First-principles data

| crystal | symmetry | theory | cell volume per atom [Å^3/atom] | experimental value |
|---|---|---|---|---|
| ordered Hf0.2Zr0.8Ru | P4/mmm | r2SCAN | 17.2 | - |
| Y4Ru3Ag | P4/mmm | r2SCAN | 20.4 | - |
| Pt2MnMo | P4/mmm | r2SCAN | 14.9 | - |
| Mn5Pd6Ge | C2/m | r2SCAN | 14.8 | - |
| InCoF5 | C2/c | r²SCAN+U | 13.6 | - |
| Co2LaGe2 | I4/mmm | r2SCAN | 17.3 | - |
| C10H9BrO2 | P-1 | r²SCAN+rVV10 | 9.9 | volume 10.82 Å³/atom (150 K, diffraction) |
| Ge2SiAs3 | C2/m | r²SCAN+rVV10 | 23.4 | - |
| GaAuLa2Te5 | Cmc21 | r²SCAN+rVV10 | 30.9 | - |
| In3RhSc12 | P4/mmm | r2SCAN | 22.4 | - |
| Bi2Ba3F | Cmcm | r²SCAN+rVV10 | 35.6 | - |
| Ca3Mg3Zn8 | Immm | r2SCAN | 20.1 | - |
| MoZrB3 | Cmcm | r2SCAN | 10.3 | - |
| VHCl4 | C2/c | r²SCAN+U+rVV10 | 23.9 | - |
| Sr2AmO4 | Pbam | r2SCAN | 16.1 | - |
| PdFe2P | Cmcm | r2SCAN | 12.7 | - |
| Sn2SrSe3 | P-3m1 | r²SCAN+rVV10 | 28.4 | - |
| MnZrMg14 | Amm2 | r2SCAN | 22.0 | - |
| InAg2RhLa4 | R-3m | r2SCAN | 27.1 | - |
| Mo13V2 | P-1 | r2SCAN | 15.3 | - |
| RbCuThS3 | Cmcm | r²SCAN+rVV10 | 25.7 | - |
| Na2AgCeBr6 | C2 | r²SCAN+U | 31.3 | - |
| RhAgSe2 | P63/mmc | r2SCAN | 22.3 | - |
| Y8AuGe3Te4 | R-3m | r²SCAN+rVV10 | 27.3 | - |
| PaMn2Na2Se6 | C2/m | r²SCAN+rVV10 | 24.6 | - |
| In4I3Cl2 | C2/m | r²SCAN+rVV10 | 33.7 | - |
| RaH2 | P63/mmc | r2SCAN | 19.0 | - |
| Zn2Au8Pd | C2/m | r2SCAN | 16.6 | - |
| Co2TaSc | P4/mmm | r2SCAN | 15.1 | - |
| PuAg3Br7 | Cm | r²SCAN+U | 34.6 | - |
| MgLa4Ge2 | Cc | r2SCAN | 30.3 | - |
| CrMnN2 | P63/mmc | r2SCAN | 8.9 | - |